DFT results

Compound	Space group	System	lab value	Functional	Remark	Result
Al$_{7}$PAs$_{2}$Sb$_{4}$	#160	-	-	evGW0@PBEsol	-	calculated energy gap 1.12 eV
C$_{14}$H$_{24}$Sn$_{2}$	#12	-	-	LDA	doubtful	hole effective mass (harmonic mean over directions) 2.215 m0
double perovskite Sr$_{2}$MgReO$_{6}$	-	-	Sr2MgReO6 (I4/mmm): volume 12.30 Å³/atom (diffraction)	PET-OMat-S (machine-learned potential)	-	atomic volume 12.7 Å³/atom
Na$_{4}$UO$_{5}$	#87	+1.5% uniaxial strain along [001]	-	GGA-PBEsol	-	static k value 11.9
quaternary Heusler CrFeCoGe	-	-	-	HISS	-	DOS near E$_{F}$ (about ±0.2 eV) 0.409 states/eV per atom; spin polarization near the Fermi level 57.14 %; maximum local spin moment 3.591 μ_B
La$_{2}$GaTe	#123	-	-	r²SCAN	-	enthalpy of formation -1.18 eV per atom
CH$_{2}$ClI	#33	+1% biaxial strain in the (001) plane	-	LDA	doubtful	electron band mass 1.69 m0
CdMnSi	#129	-	-	rVV10	not the ground state	enthalpy of formation 0.05 eV per atom